* ScRbTe₂ [R-3m, rhombohedral]: DFT-LDA average volume per atom 31.4 Å³ per atom
* InGaAg₂Sr [Imm2, orthorhombic]: r2SCAN+D3(BJ) average volume per atom 23.1 Å³ per atom
* AlGaAsSb [Pmm2, orthorhombic], -1.6% biaxial strain in the (001) plane: DFT-LDA average volume per atom 24.7 Å³ per atom
* Mg5PdSn [P4/mmm]: rev-vdW-DF2 average volume per atom 22.1 Å³ per atom
* ZnW [P2₁/m, monoclinic]: AM05 average volume per atom 14.5 Å³ per atom
* VAl2 [Cmmm]: PET-OMat-S (machine-learned potential) average volume per atom 14.6 Å³ per atom
* Pb₂Cs₂BrCl₅ [Cm, monoclinic]: r2SCAN meta-GGA average volume per atom 35.0 Å³ per atom
* Zn₅Sr [P6/mmm, hexagonal]: HSE06 hybrid DFT average volume per atom 19.1 Å³ per atom [measured: Zn5Sr (Pnma): volume = 19.59 Å³/atom (diffraction)]
* WRu4Al3 [I4/mmm], -2.25% uniaxial strain along [100]: HSE06 hybrid DFT average volume per atom 13.4 Å³ per atom
* PbGe [C2/m, monoclinic], at 2 GPa: DFT (PBEsol) average volume per atom 30.0 Å³ per atom
* Hf₂Si₃C₅ [I-4m2, tetragonal]: DFT (PBEsol) average volume per atom 12.3 Å³ per atom
* NiMoNbTa [F-43m, cubic]: DFT (PBEsol) average volume per atom 15.3 Å³ per atom
* SnTlCsCl₅Br [Imm2, orthorhombic]: SevenNet-0 (machine-learned potential) average volume per atom 34.1 Å³ per atom
* InAl3As4 [P3m1]: DFT (PBEsol) average volume per atom 24.1 Å³ per atom
* manganese aluminum (MnAl) [Pm-3m, cubic], +1.6% biaxial strain in the (110) plane: DFT (PBEsol) average volume per atom 12.6 Å³ per atom
* C₆H₄ClNO₂ [P1, triclinic], at 1 GPa: rVV10 average volume per atom 10.3 Å³ per atom [measured: C6H4ClNO2 (P1) at ambient pressure: volume = 11.08 Å³/atom (90 K, diffraction)]